Simulation summary

CoCu (Pm-3m, no. 221) by EAM (force field) (remark: without LO-TO splitting) => top optical phonon 260 cm-1
ZrO2 (P42/nmc) by SevenNet-l3i5 (machine-learned potential) (remark: without LO-TO splitting) => top optical phonon 637 cm-1; vs experimental value: highest zone-centre phonon = 648 cm⁻¹ (tetragonal, powder, Raman spectroscopy)
Mg3CdZn2Se6 (P3m1, no. 156) by GGA-PBE (remark: without LO-TO splitting) => top optical phonon 314 cm-1
ThZn2 (P6/mmm, no. 191), +1.2% shear strain between [1-100] and [11-20] by r²SCAN (remark: without LO-TO splitting) => top optical phonon 194 cm-1
SbNbO4 (Cmmm, no. 65), at 12 GPa by r²SCAN (remark: without LO-TO splitting) => top optical phonon 675 cm-1
MgZnSSe (Pmm2, no. 25), +1% uniaxial strain along [001] by GGA-PBE (remark: without LO-TO splitting) => top optical phonon 328 cm-1
A15 V3Pb by PET-OMAD-S (machine-learned potential) (remark: without LO-TO splitting) => top optical phonon 230 cm-1
CrOF, sheet by MACE-MPA-0 (machine-learned potential) (remark: without LO-TO splitting) => top optical phonon 555 cm-1
InS (P-6m2), +3% biaxial strain in the (0001) plane by LDA (remark: without LO-TO splitting) => top optical phonon 278 cm-1; vs experimental value: unstrained InS (Pnnm): highest zone-centre phonon = 317.6 cm⁻¹ (single crystal, 300 K, Raman scattering)
Zn3SeTe2 (Imm2, no. 44) by PET-MAD-S 1.6 (machine-learned potential) (remark: without LO-TO splitting) => top optical phonon 210 cm-1
Li3Cu (Pm-3m, no. 221) by WC (remark: without LO-TO splitting) => top optical phonon 457 cm-1
GaSbSeTe2, sheet by PET-OMat-S (machine-learned potential) (remark: without LO-TO splitting) => top optical phonon 198 cm-1
Al2GaAs3 (I-4m2, no. 119), +3% biaxial strain in the (110) plane by PBEsol+D3 (remark: without LO-TO splitting) => top optical phonon 384 cm-1
MgAg2La (Fm-3m, no. 225) by GGA-PBE (remark: without LO-TO splitting) => top optical phonon 166 cm-1
BaBrI (F-43m, no. 216) by GGA-PBEsol (remark: without LO-TO splitting) => top optical phonon 95 cm-1
Pd2PSb2Br (P21, no. 4) by PET-OMat-S (machine-learned potential) (remark: without LO-TO splitting) => top optical phonon 283 cm-1